compound & symmetry & case & measured & theory & remark & result \\
\hline
InBSb2 & Pmma, no. 51 & - & - & r2SCAN+rVV10 & doubtful: it includes the strain energy of another functional's geometry & E_form 0.5 eV atom⁻¹ \\
CdHg2Zn3O6 & Cm & - & - & DFT (PBEsol) & - & average distance from the O site to its 4 nearest neighbors 2.113 Å \\
ScSr2TaO6 & Pmm2 & - & - & MACE-MPA-0 (machine-learned potential) & - & atomic volume 14 Å³ per atom \\
Sn4O5 & I4/m, no. 87 & - & - & DFT-LDA & - & DOS within ~0.2 eV of EF 0.391 states/eV per atom \\
SbInS2 & P-6m2, no. 187 & - & - & DFT (PBEsol) & - & volumetric mass density 4.935 g/cc; mean nearest-neighbour distance 2.689 Å; cell length a 3.640 Å; lattice parameter c 8.819 Å; average distance from the Sb site to its 6 nearest neighbors 2.723 Å \\
AuTlTe2 & I-4m2, no. 119 & ε_biax = -1.5% in the (001) plane & - & DFT (PBEsol) & doubtful: the average over energy may be far from the value at the Fermi level itself, and can even change the other way & DOS within ~0.2 eV of EF 0.478 states/eV per atom \\
In2GaBTe6 & P-6m2, no. 187 & - & - & MACE-MPA-0 (machine-learned potential) & - & atomic volume 30 Å³ per atom \\
Tb2Fe17C & C2/m, no. 12 & - & - & DFT (PBE) & - & cell length a 9.596 Å; lattice constant b 8.593 Å; lattice parameter c 6.406 Å; ∠(a, c) of the conventional cell 98.80 ° \\
Mg3B5C & Amm2, no. 38 & ε_biax = -2.4% in the (010) plane & - & DFT (PBE) & - & cell length a 3.431 Å; lattice constant b 3.022 Å; lattice parameter c 15.31 Å; volumetric mass density 2.907 g/cc; mean nearest-neighbour distance 1.930 Å; minimum first-shell coordination distance d_min of B 1.627 Å \\
InAlO3 & R32, no. 155 & - & - & SevenNet-0 (machine-learned potential) & - & atomic volume 11 Å³ per atom \\
GeSSe & - & sheet & - & MACE-MPA-0 (machine-learned potential) & - & lowest optical phonon frequency at Γ (imaginary shown as negative) 122.9 1/cm \\
Cu6SeS5 & Cm, no. 8 & ε_biax = -2.4% in the (010) plane & - & DFT (PBEsol) & - & DOS within ~0.4 eV of EF 0.369 states/eV per atom; strain-induced change in total energy 9.600 meV atom⁻¹ \\
CoTiO3 & R-3 & - & - & r2SCAN meta-GGA & - & magnetic moment 0.0 μ_B/atom \\
B4N3P & Imm2, no. 44 & - & - & DFT-LDA & doubtful & hole conductivity effective mass (directional harmonic mean) 0.451 m0 \\
Hf5Si4N & R-3m & - & - & MACE-MPA-0 (machine-learned potential) & - & lowest optical phonon frequency at Γ (imaginary shown as negative) 57.85 1/cm \\
BaPbHf2O6 & P4/mmm, no. 123 & ε_biax = -4.5% in the (001) plane, all other strains zero & - & DFT-LDA & - & theoretical electronic band gap 3.5 eV \\
Ge2InSbTe5 & Cm, no. 8 & ε_biax = +4.5% in the (100) plane, all other strains zero & - & HSE06@PBE & - & theoretical min. direct gap 0.624 eV \\
MoSSe & P63mc, no. 186 & ε_biax = +2.25% in the (0001) plane & - & GW (G0W0@PBE) & - & theoretical min. direct gap 1.813 eV \\
YScAlN3 & P3m1, no. 156 & - & - & PET-OMAD-S+D3(BJ) (machine-learned potential) & without LO-TO splitting & highest-frequency Γ mode without LO–TO splitting 690 1/cm \\
WMoS2Se2 & Pm, no. 6 & ε_biax = -1.5% in the (001) plane & WMoS2Se2 (alloy, P63/mmc): optical gap 1.74 eV (nanostructure, UV-Vis absorbance) & HSE06@PBE & - & theoretical min. direct gap 1.530 eV \\
PbGa9 & C2, no. 5 & using the PbSi9 cell parameters & - & DFT (PBEsol) & - & mean nearest-neighbour distance 2.576 Å; mean first-shell distance at the Ga site 2.700 Å \\
BaZrGe2 & Pmn21, no. 31 & uniaxial strain ε = -1% along [010] & - & rSCAN & - & DOS within ~0.2 eV of EF 0.538 states/eV per atom \\
W3MoO12 & P4, no. 75 & ε_biax = -1.5% in the (001) plane & - & HSE06@PBE & - & theoretical electronic band gap 2.5 eV \\
SnSiO4 & Pmma, no. 51 & - & - & rigid-ion Morse (force field) & without LO-TO splitting & highest-frequency Γ mode without LO–TO splitting 1031 1/cm \\